Calculated properties

formula; symmetry; system; theory; remark; result; measured
CaMnSb2; P4/nmm; +3% (001) biaxial strain; HSE06 hybrid DFT; doubtful: the gap is so narrow that the bands may be crossed or inverted; calculated minimum direct band gap 0.592 eV; -
D019 trititanium aluminide; -; -; HSE06 hybrid DFT; -; enthalpy of formation -0.30 eV per atom; formation enthalpy -100 kJ/mol, or -0.26 eV/atom
Pd3Se2; R32; -; HSEsol; -; calculated energy band gap 0.00 eV; -
Cs2TlRhCl6; Fm-3m; -; PET-OMAD-S+D3(BJ) (machine-learned potential); -; "GH 12.46 GPa; E_Hill 32.50 GPa; elastic constant C11 70.31 GPa; elastic constant C12 6.33 GPa; elastic constant C44 5.81 GPa; VRH Poisson's ratio 0.304"; -
Sr3Cu2Zn2As4; P-3m1; -; WC; -; average DOS within approximately ±0.4 eV of the Fermi level 0.095 states/eV per atom; -
K2PtCl6 (potassium hexachloroplatinate); P4/mnc; -; DFT (PBEsol); -; static dielectric constant 8.1; -
TiSi2-type titanium digermanide; -; -; r2SCAN meta-GGA; -; average DOS within approximately ±0.2 eV of the Fermi level 0.335 states/eV per atom; -
Rb2ZnF2I2; I4/mmm; -; OFR2; doubtful; hole effective mass (harmonic mean over directions) 1.099 m_0; -